Calculated properties

| compound | space group | system | functional | remark | result | experiment |
|---|---|---|---|---|---|---|
| triclinic Ni8SnAs2 | P-1 | - | PBEsol | - | electronic DOS in a window of about ±0.4 eV centered on the Fermi energy 0.733 states/eV per atom; isotropic shear modulus μ (Hill approximation) 46.54 GPa; VRH-averaged elastic modulus E 129.0 GPa; Poisson's ratio (Hill) 0.386; longitudinal sound speed in the polycrystalline material 5.213 km s⁻¹; isotropic aggregate VS 2.243 km s⁻¹ | - |
| NaCoF3 | Cmcm | (110) surface, 11.4 Å film | HSE06 | - | electron affinity (EA) 2.3 eV | - |
| orthorhombic Zr4VC2N3 | Imm2 | - | LDA | - | electronic DOS in a window of about ±0.4 eV centered on the Fermi energy 0.406 states/eV per atom | - |
| alpha-Pt2Si | - | Pt-site Sb, 1 in 16 | HSE06 | - | substitution energy 4.0 eV | - |
| tetragonal Mn2FeNi | P4/mmm | Fe-site Ru, 1 in 8 | PET-OMat-S (machine-learned potential) | - | substitution energy -0.1 eV | - |
| stibnite (Sb2S3) | - | - | HSE06@PBE | - | computed bandgap 1.8 eV | band gap = 1.7 eV (orthorhombic stibnite, single crystal, optical absorption) |
| TiAl3-type TaPd3 | - | - | SCAN+rVV10 | - | electronic DOS in a window of about ±0.4 eV centered on the Fermi energy 0.357 states/eV per atom | - |
| 4H-PbI2 | P63mc | sheet, 3 layers | HSE06@PBE | - | computed bandgap 3.0 eV | PbI2 (P63mc): optical gap = 2.58 eV (nanostructure, 3 layers, 3 nm, 4 K, exciton photoluminescence peak wavelength) |
| monoclinic HfGe2Si3N8 | C2/m | neutral N vacancy (next to 2 Ge and 2 Si), 56-atom cell, from the pure elements | MACE-MPA-0 (machine-learned potential) | - | E_f 2.7 eV | - |
| tetragonal Au5CuBi4 | I4 | (110) slab, 12.1 Å film | HSE06 | - | E_vac − EF 4.4 eV | - |
| YAu | Cmcm | - | r2SCAN | - | volume 24 Å³/atom | YAu (Pm-3m): volume = 22.54 Å³/atom (diffraction) |
| monoclinic Pd3AuCu | C2/c | (001) slab, 6.7 Å film | LDA (VWN) | - | electronic DOS in a window of about ±0.2 eV centered on the Fermi energy 1.373 states/eV per atom | - |
| tetragonal HfZr4Zn5 | P4/mmm | (110) slab, 9.3 Å film | HISS | - | electronic DOS in a window of about ±0.2 eV centered on the Fermi energy 0.441 states/eV per atom | - |
| tetragonal Cu2ZnSnSe4 | I-42m | Se-site Bi, 1 in 16 | HSE06 | doubtful: it includes the strain energy of another functional's geometry | substitution energy 2.1 eV | - |
| RuRh3Al4 | Pmmm | neutral O interstitial, 32-atom cell | PBEsol | - | electronic DOS in a window of about ±0.4 eV centered on the Fermi energy 0.268 states/eV per atom | - |
| orthorhombic WP2 | Cmc21 | W-site Na, 1 in 12 | r2SCAN | - | substitution energy 2.9 eV | - |